Computed values

## AlTaO$_{4}$ in Cmmm, No. 65
HSE06 results
volume: 10.3 Å³/atom
experiment: AlTaO4 (C2/m): volume 11.73 Å³/atom (diffraction)

## ThNi$_{2}$Si$_{2}$ in P4/nmm, No. 129
r2SCAN results
volume: 15.6 Å³/atom
experiment: ThNi2Si2 (I4/mmm): volume 15.87 Å³/atom (diffraction)

## SrY2O4 in Pnma
r²SCAN+rVV10 results
volume: 14.5 Å³/atom
experiment: volume 14.58 Å³/atom (diffraction)

## Cs$_{2}$NiFe(CN)$_{6}$ in Fm$\bar{3}$m, No. 225
r²SCAN+rVV10 results
volume: 16.4 Å³/atom